Calculated properties

MACE-MPA-0 (machine-learned potential) predicts that manganese monotelluride (MnTe) in P6_3/mmc (under 6 GPa) (remark: doubtful: it relaxed to a cell whose proportions differ from the given one's by over 8%) has a V/N of 19 Å3/atom. Experiment gives MnTe (P63/mmc) at ambient pressure a volume of 25.20 Å³/atom (diffraction).
PET-MAD-S 1.6 (machine-learned potential) gives MoVN2 in P4/mmm (at 2.5 GPa) a V/N of 9 Å3/atom.